Computed values

crystal	symmetry	case	functional	remark	result	lab value
ZrNbWN3	P-3m1	-	vdW-DF	doubtful: it includes the strain energy of another functional's geometry	E_f -1.09 eV/atom	-
D019 Ti3Ga	-	-	r²SCAN	-	ρ_calc 5.479 g/cm³; nearest-neighbor distance averaged over all atoms 2.784 Å; lattice constant a 5.685 Å; lattice constant c 4.620 Å; average distance from the Ga site to its 12 nearest neighbors 2.827 Å	a = 5.76 Å (D0_19 (Ni3Sn type))
PtAu3	C2/m	-	r²SCAN	-	maximum first-shell Pt–neighbour separation r_max 2.940 Å	-
SrZnO2	P4/mmm	-	r²SCAN	-	E_f -2.16 eV/atom	-
chalcopyrite ZnGeAs2	I-42d	+1.2% biaxial strain in the (110) plane	evGW0@r²SCAN	-	calculated lowest direct band-gap energy E_dir 1.052 eV	unstrained ZnGeAs2 (I-42d): band gap = 1.15 eV
SnSi5C6	P31m	-	mBEEF	-	directional harmonic mean hole mass ⟨1/mh*⟩⁻¹ 0.645 m0	-
LiMgPtSn	F-43m	-	r²SCAN	-	DOS within ~0.2 eV of EF 0.260 states/eV per atom; average Fermi velocity 10.14 10⁵ m/s	-
CrAs2	P63/mmc	-	r²SCAN	-	lattice constant a 3.365 Å; lattice constant c 10.52 Å; ρ_calc 6.498 g/cm³; nearest-neighbor distance averaged over all atoms 2.404 Å	-
Rb2FCl	R-3m	on the lattice of Cs2FCl	M06-2X	-	calculated E_gap 7.61 eV	-
ordered GaP0.6Sb0.4	R3m	+0.8% uniaxial strain along [11-20]	HSE	-	calculated lowest direct band-gap energy E_dir 0.349 eV; E_strained − E_unstrained 0.694 meV/atom; stress along the uniaxial loading direction (positive for tension) 1.141 GPa	-
Mg3SSe2	Immm	+2% biaxial strain in the (001) plane	WC	-	calculated lowest direct band-gap energy E_dir 2.082 eV	-
Co2Si	Fm-3m	+1% biaxial strain in the (001) plane	PET-OMat-S (machine-learned potential)	-	E_strained − E_unstrained 2.256 meV/atom; direction-averaged in-plane stress σip (positive for tension) 2.939 GPa	-